Crystal & Symmetry & Functional & Remark & Computed band gap [eV] & experimental value \\
\hline
double perovskite NiO6Sr2W & I4/m & HSE06 hybrid DFT & - & 4.3 & optical gap 3.17 eV (from a Tauc plot for direct transitions, at room temperature, by diffuse reflectance, on a powder) \\
AsSb3Te6 & Cm & HSE06 hybrid DFT & - & 0.6 & - \\
wurtsalt N2ZnZr & - & an optimally tuned hybrid with spin-orbit coupling & - & 3.1 & - \\
ZnTeO4 & P21/c & r2SCAN+rVV10 & - & 1.3 & - \\
Cu2ZnGeSe2S2 & Pmn21 & r2SCAN meta-GGA & - & 0.6 & Cu2ZnGeSe2S2 (alloy, I-4): band gap 1.69 eV (film, external quantum efficiency edge) \\
Y3Sb5O12 & I-43m & HSE06 hybrid DFT & - & 4.2 & - \\
MgBeTe2 & I-42d & HSE06 hybrid DFT & - & 2.9 & - \\
Ca2O8Si3 & C2/m & HSE06 hybrid DFT & - & 6.4 & - \\
magnesium tin fluoride Mg2SnF6 & P-31m & HSE06 hybrid DFT & - & 5.5 & - \\
silver cadmium aluminum oxide AgCd2AlO4 & Pmn21 & B3LYP & - & 2.1 & - \\
calcium vanadium oxide CaV2O6 & C2/m & DD-r2SCANH & - & 5.7 & - \\
As4Se5 & P21 & HSE06 hybrid DFT & - & 2.0 & - \\
CN2Zn & I-42d & PBE0 & - & 5.6 & band gap 4.32 eV (indirect gap) \\
Rb2BaNb2O7 & Fmm2 & HSE06 hybrid DFT & - & 3.3 & - \\
intermetallic NiCd & Fd-3m & r2SCAN meta-GGA & - & 0.0 & - \\
BZT (Ba3O9Ta2Zn) & - & HSE06 hybrid DFT & - & 5.0 & - \\
barium telluride BaTe2 & I4/mcm & HSE06 hybrid DFT & - & 1.1 & - \\
strontium calcium germanide SrCaGe & Pnma & HSEsol & - & 0.8 & - \\
L21 Ag2InLa & - & r2SCAN meta-GGA & - & 0.0 & - \\
Cu2HgS2Se2Si & C2 & HSE06 hybrid DFT & - & 1.2 & - \\
ordered Bi2Te2.5S0.5 & R-3m & HSE06 hybrid DFT & - & 0.7 & - \\
LiTaO2 & P63/mmc & HSE06 hybrid DFT & - & 2.7 & - \\
hcp Pd & P63/mmc & r2SCAN meta-GGA & - & 0.0 & Pd (Fm-3m): band gap 0 eV (a metal, no gap) \\
AgBF4 & Pnma & HSE06 hybrid DFT & - & 5.3 & - \\
Fe3Li4Mn3O16Sb2 & P1 & r2SCAN+U & - & 1.2 & - \\
BiSbSeBr & R-3m & HSE06 hybrid DFT & without spin-orbit coupling & 0.5 & - \\
K2O9Si3Ti & R3 & r2SCAN meta-GGA & - & 4.0 & - \\
intermetallic Ca5Ga3 & I4/mcm & r2SCAN meta-GGA & - & 0.0 & - \\
ordered Mg0.5Hg0.5Se & Pmn21 & HSE06 hybrid DFT & - & 1.3 & - \\
yttrium scandium oxide YScO3 & Ibca & PBE0 & - & 6.4 & YScO3 (amorphous): band gap 6.0 eV (film) \\
rock-salt RbF & Fm-3m & r2SCAN0 & - & 8.8 & band gap 10.3 eV (NaCl structure) \\
Ti2Si2O7 & C2/m & HSE06 hybrid DFT & - & 3.2 & - \\